How well do first-principles methods describe Sr11Os4O24 (C2/c)?

Volume: calculated: r²SCAN 14.05 Å³/atom | lab: 14.42 Å³/atom (diffraction)